* In5Ga3Te8 (C2): HSE06@PBE computed band gap 0.45 eV
* CdZn2O3 (Cm), +1.5% uniaxial strain along [100]: DFT-PBEsol volume 13.2 Å³ per atom
* MoSSe, sheet: PBE+rVV10L computed smallest direct gap 1.626 eV
* Sc2InAlN4 (P2/m): DFT (LDA) (remark: doubtful: it includes the strain energy of another functional's geometry) energy of formation -1.46 eV per atom
* KTi2TaO6 (P4mm), at 5 GPa: DFT-r2SCAN (remark: not the ground state) density of states within about 0.2 eV of the Fermi level 0.149 states/eV per atom, spin polarisation near the Fermi level 64.40 %, largest spin moment on one atom 1.187 μB
* delta2-molybdenum mononitride, (0001) in-plane biaxial strain of -0.5%: DFT-PBEsol density of states within about 0.2 eV of the Fermi level 0.456 states/eV per atom, mean Fermi velocity 7.105 10⁵ m/s, energy relative to the unstrained cell 1.103 meV/atom, mean in-plane stress, positive in tension -3.471 GPa
* Pb2HfSnO6 (P4/mmm), at 5 GPa: DFT-PBE lattice constant a 4.114 Å, lattice constant c 8.154 Å, density 9.717 g/cm³, mean distance to the nearest neighbour 2.208 Å, shortest distance from O to its first shell of neighbours 2.015 Å, longest distance from O to its first shell of neighbours 2.062 Å
* GST-124, atomically thin sheet: DFT (LDA) (remark: doubtful) ionization potential 4.72 eV
* ordered In0.5Ga0.5Te (R-3m): DFT (LDA) volume 26.4 Å³ per atom
* gold (Fm-3m): r2SCAN+SOC computed band gap 0.00 eV [lab value: band gap = 0 eV (a metal, no gap)]
* ordered AlP0.5As0.5 (R3m), (0001) in-plane biaxial strain of +1.2%: DFT-PBE lowest optical phonon at the zone centre (negative if imaginary) 90.98 cm⁻¹, mean electronic relative permittivity 8.874
* ZnSiO3 (C2/m), -1.5% uniaxial strain along [010]: PW91 (remark: doubtful) hole mass (harmonic mean over directions) 1.099 m_e
* FePt2Ni4 (R-3m): DFT-r2SCAN (remark: doubtful: it includes the strain energy of another functional's geometry) energy of formation -0.02 eV per atom
* ordered Hf0.75Zr0.25O2 (Cmmm), at 10 GPa: optB88-vdW mean electron mass 0.95 electron masses
* MgHfTiO5 (Amm2): DFT-PBEsol hole mass (harmonic mean over directions) 3.008 m_e
* Sr2H2ClBr (P4mm), at 4 GPa: GW (G0W0 from LDA) computed smallest direct gap 5.598 eV